First-principles data

With rVV10, we obtain for a neutral Se-site vacancy (VSe) (site 3 of 5) in SnHf4Se10 (C2/m) (30-atom cell) a DOS within ~0.4 eV of EF of 0.154 states/eV per atom.
With DFT (PBEsol), we obtain for a Ga-for-Ge substitution (GaGe) in Mn2TaGe (P4/mmm) (12.5% Ga) a cell parameter a of 4.087 Å, a lattice parameter c of 3.075 Å, a doped-site bond distance d_avg, averaged over the 8 nearest neighbours of 2.576 Å and a relative variation of the volume per atom of 0.213 %.
With SevenNet-0 (machine-learned potential), we obtain for In3Ho (Pm-3m) a volume per atom of 25.0 Å³ per atom. Measurements on In3Ho (Pm-3m) find a volume of 23.91 Å³/atom (diffraction).
Calculations on CuBa2F6 (Cmce) with r2SCAN0 (remark: doubtful) yield a calculated largest gap near EF of 6.262 eV.